First-principles data

Task: estimate the r²SCAN result for aluminum nitride.
Answer: volume 10.4 Å^3/atom
Experimentally, it has a volume of 10.43 Å³/atom (diffraction).

Q: What does PBEsol0 give for La3YGe2I4 (space group Pm) (remark: doubtful: it includes the strain energy of another functional's geometry)?
A: The mixing enthalpy with respect to R$\bar{3}$m La$_2$GeI$_2$ and R$\bar{3}$m Y$_2$GeI$_2$ is 6.393 meV/atom.

Task: estimate the r²SCAN result for neutral antisite germanium on the tantalum sublattice (10-fold site) in Ta$_3$Ge$_2$Si$_4$ (space group #5) (27-atom host supercell, chemical potentials taken from the elemental phases) (remark: doubtful: it includes the strain energy of another functional's geometry).
Answer: defect formation enthalpy ΔH$_f$ 4.58 eV

Task: estimate the EAM (force field) result for Fe$_4$CoNi$_3$Al$_8$ (space group #221).
Answer: polycrystalline shear modulus in the Voigt-Reuss-Hill approximation 36.66 GPa, Young's modulus (Voigt–Reuss–Hill average) 98.07 GPa, max. Γ phonon freq. (computed cell) 338.2 cm⁻¹, mixing enthalpy with respect to Fm$\bar{3}$m FeNiAl$_2$ and Fm$\bar{3}$m FeCoAl$_2$ 0.132 meV/atom, VRH Poisson's ratio 0.338 and v$_L$ (polycrystal) 5.328 km/s

Q: What does GGA-PBEsol give for SiGe$_5$N$_8$ (space group #166)?
A: The hole eff. mass (directional harmonic avg.) is 0.756 m0, the polycrystalline shear modulus in the Voigt-Reuss-Hill approximation is 179.4 GPa, the Young's modulus (Voigt–Reuss–Hill average) is 432.4 GPa, the max. Γ phonon freq. (computed cell) is 848.6 cm⁻¹, the mixing enthalpy with respect to Fd$\bar{3}$m Si$_3$N$_4$ and Fd$\bar{3}$m Ge$_3$N$_4$ is -0.483 meV/atom and the VRH Poisson's ratio is 0.205.

Task: estimate the GGA-PBEsol result for a neutral zirconium monovacancy in zirconium titanate (space group #13) (36-site supercell) (remark: doubtful).
Answer: highest spin moment of any atom 0.505 μ_B

Q: What does DFT-LDA give for MoSeTe (space group #160)?
A: The calculated band gap is 0.51 eV.

Q: What does GGA-PBEsol give for a neutral gallium monovacancy (9-fold site) in PdGa$_5$ (space group #140) (24-site supercell)?
A: The average outward relaxation of the first-neighbor shell around the defect is -0.070 angstrom and the maximum host-atom displacement is 0.596 angstrom.